How well do first-principles methods describe C14H6S4 (C2/c)?

### Volume
| source | value | notes |
|---|---|---|
| r2SCAN+rVV10 | 12.1 Å³/atom | calculated |
| experiment | 12.58 Å³/atom | 298 K, diffraction |